[LDA] CuPt-ordered In2AsSb [R3m]: heat of formation = -0.14 eV/atom
[GGA-PBEsol] Hf2V3N5 [R-3m], -0.8% biaxial strain in the (0001) plane: ε_⊥ (normal to the (0001) plane) = 0.712 %
[PET-OMat-S (machine-learned potential)] hexagonal FeCrGe [P6_3/mmc]: lowest zone-centre optic mode frequency (negative when imaginary) = 25.07 cm-1
[GGA-PBE] hexagonal MgS [P6_3mc], -1.5% uniaxial strain along [1-100]: unit-cell edge length a = 3.995 angstrom, cell length c = 19.71 angstrom, calculated density = 2.039 g/cm³, mean nearest-neighbour (NN) spacing = 2.456 angstrom, shortest bond length from S to its first coordination sphere = 2.454 angstrom, distance from S to its farthest first-shell neighbor = 2.468 angstrom [expt.: unstrained MgS (Fm-3m): density 2.68 g/cm³ (pycnometry)]
[GGA-PBEsol] orthorhombic TaNbP2 [Imm2] (remark: doubtful: the k-mesh, or the interpolation on it, may be too coarse): lowest zone-centre optic mode frequency (negative when imaginary) = 162.2 cm-1
[GGA-PBEsol] wurtzite GaN [P6_3mc], +3% biaxial strain in the (0001) plane, other dimensions held (remark: without LO-TO splitting): highest optical phonon frequency at Γ = 639 cm-1 [expt.: unstrained GaN (P63mc): highest zone-centre phonon 692 cm⁻¹ (300 K, inelastic x-ray scattering)]
[GGA-PBEsol] hexagonal LaAg2 [P6/mmm]: lowest zone-centre optic mode frequency (negative when imaginary) = 75.32 cm-1
[WC] cubic MoPtMn2 [F-43m]: magnetization M = 1.21 Bohr magnetons per atom
[GGA-PBEsol] cubic InCoF4 [P-43m], on the lattice of InTiF4: electronic density of states near the Fermi level (within about 0.2 eV) = 0.936 states/eV per atom, maximum local spin moment = 2.780 Bohr magnetons
[GGA-PBE] MnRu3Sn6 [P-4c2]: mean atomic volume = 19.5 Å^3/atom
[GW (G0W0 from PBE)] GaP [R-3m]: theoretical band gap E_g = 1.28 eV [expt.: GaP (phase not stated): band gap 2.26 eV (near room temperature)]
[LDA] rhombohedral GaAlN2 [R-3m], +2% biaxial strain in the (0001) plane: mean atomic volume = 9.0 Å^3/atom
[r²SCAN] orthorhombic BaSrSnTiO6 [Pmmm]: mean atomic volume = 13.1 Å^3/atom
[GGA-PBEsol] LuTaN2F2 [P-4m2]: theoretical smallest valence-to-conduction band gap at the same k-point = 2.367 eV
[GGA-PBE] orthorhombic CdZnF4 [Cmmm], at 12 GPa (remark: without LO-TO splitting): highest optical phonon frequency at Γ = 554 cm-1
[GGA-PBEsol] tetragonal Ca2TiPbO6 [P4/mmm]: unit-cell edge length a = 4.036 angstrom, cell length c = 8.040 angstrom, calculated density = 5.468 g/cm³, mean nearest-neighbour (NN) spacing = 2.111 angstrom
[GGA-PBEsol] monoclinic Al5InN6 [C2/m]: mean atomic volume = 9.1 Å^3/atom
[rev-vdW-DF2] CrSiTe3 [R-3]: magnetization M = 0.60 Bohr magnetons per atom [expt.: saturation moment per atom 0.572 μB (single crystal, 2 K, SQUID magnetometry)]
[LDA] hexagonal ZrN [P6_3/mmc], +3% biaxial strain in the (0001) plane: lowest zone-centre optic mode frequency (negative when imaginary) = 169.9 cm-1
[Tersoff (force field)] trigonal GeSi5 [P3m1], at 3 GPa (remark: without LO-TO splitting): highest optical phonon frequency at Γ = 547 cm-1
[PET-MAD-S 1.6 (machine-learned potential)] orthorhombic Cs2LiSbBr6 [Amm2], +0.75% shear strain between [001] and [100]: strain energy per atom = -0.019 meV per atom, shear stress σ_s = 0.042 GPa
[GGA-PBE] monoclinic NaOH, -2% biaxial strain in the (001) plane (remark: doubtful): directional harmonic mean hole mass ⟨1/m_h*⟩⁻¹ = 1.384 m0
[r²SCAN] trigonal Te [P3_121]: lowest zone-centre optic mode frequency (negative when imaginary) = 83.87 cm-1
[r²SCAN] rhombohedral MgCdSe2 [R3m], +1% biaxial strain in the (10-10) plane, other dimensions held (remark: without LO-TO splitting): highest optical phonon frequency at Γ = 272 cm-1